First-principles data

In the lab, bulk BAs (zinc blende, F-43m) shows a smallest direct gap of 4.12 eV (300 K, spectroscopic ellipsometry). With GLLB-SC, we obtain for a sheet of BAs (space group P3m1) (4 layers) a computed minimum direct band gap of 1.051 eV.